{"formula": "CdZn₃O₄", "sg": "Pmm2", "case": "substitutional Ni on the Zn site (Ni_Zn) (site 2 of 2), sublattice concentration 1/12", "xc": "HSE06", "remark": "doubtful", "calculated largest spacing between adjacent energy levels near the Fermi level [eV]": 1.247, "experiment": "CdZn3O4 (alloy, P63mc): band gap = 2.46 eV (film, near-band-edge luminescence)"}
{"formula": "WB", "sg": "C2/c", "case": "Br substituting for B, 1 in 14", "xc": "N12", "remark": "doubtful: it includes the strain energy of another functional's geometry", "substitutional energy [eV]": 8.4}
{"formula": "Gd₂ZnO₄", "sg": "C2/m", "case": "neutral vacancy on the O sublattice (V_O) (site 3 of 4), 28-atom host supercell", "xc": "HISS", "calculated largest spacing between adjacent energy levels near the Fermi level [eV]": 3.514, "calculated electronic gap between occupied and empty levels [eV]": 3.514, "total magnetization of the cell [Bohr magnetons]": 56, "largest local spin magnetic moment μ_spin [Bohr magnetons]": 6.926}
{"formula": "Ca₂Pd₃AgSb₄", "sg": "C222", "case": "substitutional Zn on the Pd site (Zn_Pd) (5-fold site), sublattice concentration 1/9", "xc": "BEEF-vdW", "density of states within about 0.4 eV of the Fermi energy [states/eV per atom]": 0.388}
{"formula": "PdV2Te6", "sg": "C2/m", "case": "sheet, 2 layers", "xc": "HSE06+D3(BJ)", "density of states within about 0.2 eV of the Fermi energy [states/eV per atom]": 0.195, "spin polarization P close to the Fermi level [%]": 2.69, "largest local spin magnetic moment μ_spin [Bohr magnetons]": 1.874}
{"formula": "KLiMnCl6", "sg": "P312", "case": "(11-20) surface, 12.5 Å film", "xc": "PBEsol", "largest local spin magnetic moment μ_spin [Bohr magnetons]": 2.779}
{"formula": "Gd₃CuO₆(110) surface", "sg": "P1̄", "case": "5.9 Å thick", "xc": "HISS", "ionisation energy [eV]": 7.0}
{"formula": "Ag₂SbS₃(100) surface", "sg": "Imm2", "case": "9.2 Å thick", "xc": "LDA", "ionisation energy [eV]": 5.7}
{"formula": "TaW5Mo4", "sg": "P4/mmm", "xc": "r2SCAN", "lattice parameter along the a axis [Å]": 3.169, "length of lattice vector c [Å]": 15.91, "mass density [g/cm³]": 15.42, "⟨d_NN⟩ [Å]": 2.739, "minimum distance between any two atoms [Å]": 2.729}
{"formula": "SrCa₂O₃", "sg": "P3̄m1", "xc": "HLE17", "orientationally averaged effective hole mass (harmonic average) [m₀]": 1.043}
{"formula": "Sr2CuO3", "sg": "Immm", "case": "Sb substituting for Cu, 1 in 5", "xc": "HSE06", "remark": "doubtful: the average over energy may be far from the value at the Fermi level itself, and can even change the other way", "density of states within about 0.4 eV of the Fermi energy [states/eV per atom]": 0.107}
{"formula": "Y₂LuScO₆(112̄0) surface", "sg": "P6̄m2", "case": "5.4 Å thick", "xc": "r2SCAN+D3(BJ)-ATM", "ionisation energy [eV]": 4.5}
{"formula": "TaCo₂Ni", "case": "(100) thin film, approx. thickness 9 Å, Ir instead of the outermost Co", "xc": "HSE06", "net spin moment [μB/atom]": 0.5}
{"formula": "CePdAl3", "sg": "I4mm", "case": "(100) surface, 10.6 Å film", "xc": "r2SCAN", "density of states within about 0.2 eV of the Fermi energy [states/eV per atom]": 1.568}
{"formula": "In₃GaN₄(112̄0) surface", "sg": "R3̄m", "case": "4.8 Å thick", "xc": "PET-MAD-S 1.6 (machine-learned potential)", "surface formation energy [J/m^2]": 1.9}
{"formula": "LiLuPdGe", "sg": "F4̄3m", "case": "neutral vacancy on the Ge sublattice (V_Ge), 32-atom simulation cell, with respect to the elemental phases", "xc": "r2SCAN", "formation energy E_f [eV]": 3.6}